Computed values

We ran DFT (PBEsol) on SrLaGa8 (C2/m) (+1.5% biaxial strain parallel to (001)) and found that its volume is 20.7 Å³/atom.
Experiment gives Ti (P63/mmc) a volume of 17.64 Å³/atom (diffraction). We ran SCAN on hcp titanium and found that its volume is 17.2 Å³/atom.
We ran r2SCAN meta-GGA on Ti2GaN (P63/mmc) (uniaxially strained by +0.75% along [0001]) and found that its volume is 12.9 Å³/atom.
As measured, C2H7NS (Cc) at ambient pressure has a volume of 9.54 Å³/atom (193 K, diffraction). We ran HSE06+D3 on C2H7NS (Cc) (under 3 GPa) and found that its volume is 8.2 Å³/atom.